- S (P3221), +0.5% uniaxial strain along [0001]: r2SCAN+D3(BJ) average volume per atom 23.9 Å^3/atom [experiment: unstrained S (Fddd): volume 25.32 Å³/atom (diffraction)]
- rhombohedral Ga7N3As4 (R3m, no. 160), at 4 GPa: DFT-PBEsol average volume per atom 16.8 Å^3/atom
- orthorhombic Ta5Mo (Cmmm, no. 65), at 16 GPa: EAM (force field) average volume per atom 16.4 Å^3/atom
- monoclinic Ca2LaInS4 (P2/m, no. 10), +1.2% biaxial strain in the (001) plane: SCAN+rVV10 average volume per atom 25.6 Å^3/atom
- Sc3Ga2Al2N7 (R3m), +1.2% uniaxial strain along [11-20]: DFT-PBEsol average volume per atom 9.9 Å^3/atom
- rock-salt GaN (Fm-3m): PET-MAD-S 1.6 (machine-learned potential) average volume per atom 9.4 Å^3/atom [experiment: GaN (P63mc): volume 11.52 Å³/atom (diffraction)]
- orthorhombic BaLuCuS3 (Cmcm, no. 63): DFT-r2SCAN average volume per atom 22.4 Å^3/atom
- fcc Ar (Fm-3m), at 4.5 GPa: vdW-DF3-opt1 average volume per atom 24.6 Å^3/atom